Calculated properties

Q: What does PET-OMat-S+D3(BJ) (machine-learned potential) give for Cu4ClI3 (No. 8) (at 0.5 GPa)?
A: The volume is 24 Å^3/atom.

Q: What does r2SCAN meta-GGA give for Ga7Sn (No. 146)?
A: The volume is 20 Å^3/atom.

Task: estimate the DFT (PBE) result for Re3B (No. 63) (+2% uniaxial strain along [100]).
Answer: volume 13 Å^3/atom
Experiment gives unstrained Re3B (Cmcm) a volume of 12.21 Å³/atom (diffraction).

Task: estimate the PET-OMat-S (machine-learned potential) result for Co2Pd (No. 71).
Answer: volume 13 Å^3/atom

Task: estimate the DFT (PBEsol) result for PdPtSi2 (No. 11).
Answer: volume 15 Å^3/atom

Task: estimate the DFT (PBE) result for B2 AlRu (No. 221) (+2.4% uniaxial strain along [001]).
Answer: volume 14 Å^3/atom
Experiment gives unstrained AlRu (Pm-3m) a volume of 13.39 Å³/atom (diffraction).

Q: What does DFT (PBE) give for Ta2LiKO6 (No. 146)?
A: The volume is 13 Å^3/atom.

Task: estimate the DFT (PBE) result for Cs2FI (No. 166) (at 1.5 GPa).
Answer: volume 38 Å^3/atom